Calculated properties

compound; space group; system; observed; functional; volume [Å³ per atom]
cubic Laves phase CaPt2; -; -; -; PBE; 19.2
Cd2 Li1 P2; #139; -; -; r2SCAN; 21.0
LiBi; P4/mmm; -; -; PBE; 24.0
rhombohedral KNbO3; -; at 6 gigapascals; KNbO3 (P4mm) at ambient pressure: volume = 12.98 Å³/atom (diffraction); r²SCAN+rVV10; 12.4
N4 Nb2 Ta1 Zr1; #187; -; -; r2SCAN; 10.9
GaAl2N3; P3m1; -2% biaxial strain in the (0001) plane; -; PBEsol; 10.4
CuAl2-type CuIn2; -; -; -; MACE-MPA-0 (machine-learned potential); 20.3
MgCdSe2; R3m; -; -; PBE; 28.2